QSGW gives Ca2Ni3O8 (space group C2/m) an E_g^dir (QSGW) of 3.08 eV.
DFT (r2SCAN) gives the (1-10) surface plane of Sr24Hf6O35S (space group P1) a γ_surf of 0.82 J m⁻².
r2SCAN+rVV10 predicts that the (112) surface of Hf2Ag (space group I4/mcm) has a work function of 4.09 eV.
DFT (r2SCAN) gives FeVO4 (space group Cc) a shear modulus of elasticity of 60 GPa and a Young's modulus E of 154 GPa.
r2SCAN, harmonic gives Ti3O4 (space group I4/mmm) a softest optical mode frequency at the Γ point (r2SCAN, negative for an unstable mode) of 106 cm⁻¹, a highest optical phonon frequency at the Gamma point calculated with r2SCAN without LO/TO splitting of 531 cm⁻¹, an ω_min at cell-doubling q-points (r2SCAN, negative if imaginary) of 94 cm⁻¹, a largest imaginary phonon frequency (r2SCAN, given as negative, 0 if none) of 0 cm⁻¹, a highest phonon frequency calculated with r2SCAN of 570 cm⁻¹ and an average phonon frequency ⟨ω⟩ calculated with r2SCAN of 370 cm⁻¹.
r2SCAN+rVV10 gives the (001) surface plane of ordered CdSiSb0.5As1.5 (space group C2) a γ_surf of 0.75 J m⁻².
DFT (r2SCAN) predicts that Bi12In3CrO28 (space group P1) has a ΔH_f of -1.33 eV/atom.
DFT-PBEsol gives the (110) surface plane of Zr3P (space group P4_2/n) a γ_surf of 1.91 J m⁻².
DFT (r2SCAN) gives SmNiSi2 (space group Cmcm) a mean formation energy of a set of vacancies of 1.90 eV.
r2SCAN+U+rVV10 gives the (1-31) surface plane of Sc7V9O24 (space group P1) a γ_surf of 1.35 J m⁻².
DFT (r2SCAN) predicts that interstitial Ne in CuGa5O8 (space group F-43m) (remark: with the framework broken) has an interstitial neon binding energy of -2.71 eV.
DFT (r2SCAN) predicts that the (10-12) surface plane of TiMoN2 (space group P6_3/mmc) has a work function of 4.18 eV.
DFT (r2SCAN) predicts that RbNi5Sb3 (space group Cmcm) has a mass density of 7.52 g/cc, a signed distance to the hull of all other phases (positive above) of 72 meV per atom, an E_coh per atom of 3.69 eV/atom and a density of states at the Fermi level of 0.61 per eV per atom.
DFT (r2SCAN) gives the (10-10) surface plane of Ti4AlCO2 (space group P6_3/mmc) a γ_surf of 1.71 J m⁻².
DFT (r2SCAN) gives the (310) surface of SrCu4Sn2 (space group I4/mcm) a γ_surf of 0.90 J m⁻².
RPBE predicts that the (01-15) surface plane of Fe2Co2Al (space group R-3m) has a DFT-RPBE adsorption energy E_ads of O of -0.451 eV.
the study of doping limits (r2SCAN+rVV10, against HSE06's band edges) gives Ag2InGaTe4 (space group I-4) an n-type Fermi-level limit below E_C of 0.39 eV, a p-type doping limit relative to the valence band maximum of -0.14 eV and a doping limit (lesser of n-type and p-type) of -0.14 eV.
r2SCAN+rVV10 gives BaSn2P2 (space group R-3m) an incompressibility of 48 GPa.
DFT (r2SCAN) predicts that Li2BeGeO4 (space group I-4) has a shear modulus of elasticity of 65 GPa and a Young's modulus E of 162 GPa.
the study of adsorption in HSE06+D4 (starting from r2SCAN's structures) gives the (100) surface of pyrite-type ZnSe2 (space group Pa-3) (slab: large) a CO adsorption energy (HSE06+D4) of -0.29 eV.
hybrid DFT (HSE06) gives Sm2HgO4 (space group C2/m) (remark: without spin-orbit coupling) a minimum vertical separation between the two lowest conduction bands near the CBM (HSE06, up to 5 eV) of 1.52 eV.
DFT (r2SCAN) predicts that Nd2CoC (space group Immm) has an incompressibility of 52 GPa.
hybrid DFT (HSE06) gives Ba3In2O6 (space group Pmc2_1) a calculated E_g of 3.16 eV. Experiment gives Ba3In2O6 (tetragonal, I4/mmm) a band gap of 2.8 eV (powder).
DFT (r2SCAN) gives the (001) surface plane of Zr4TaN4 (space group I4/m) a γ_surf of 1.69 J m⁻².
DFT (r2SCAN) gives MnGaAl2 (space group I4/mmm) a ΔH_f of -0.18 eV/atom.
DFT (r2SCAN) predicts that Zr2O (space group P-31m) has a ΔH_f of -1.99 eV/atom.
r2SCAN, against HSE06's band edges gives the Sb_Ti defect in Ga2Ti2O7 (space group P2_1/c) a defect donor level below the conduction band edge of 2.12 eV, an acceptor level position above E_v of 2.91 eV and a deepest defect energy level (above the VBM or below the CBM, whichever is closer) of 2.12 eV.
hybrid DFT (HSE06) gives novgorodovaite (Ca2(C2O4)Cl2·2H2O) a calculated minimum direct energy gap of 5.37 eV.
DFT (r2SCAN) predicts that Y4AgS2 (space group I4/mmm) has a cell volume per atom of 24.4 Å³ per atom.
DFT (r2SCAN) gives Pa15HfN16 (space group Im-3m) a mass density of 13.49 g/cc, a signed distance to the hull of all other phases (positive above) of 13 meV per atom, an E_coh per atom of 7.32 eV/atom and a density of states at the Fermi level of 0.54 per eV per atom.
the study of adsorption in HSE06+D4 (starting from r2SCAN's structures) gives the (10-1) surface of K2AuHg (space group P21/m) a hydrogen adsorption energy E_ads at the HSE06-D4 level of 0.13 eV.
DFT (r2SCAN) gives Pr2PtO4 (space group Cmce) (remark: 4f moments left out) a net magnetization of 0.00 Bohr magnetons per atom.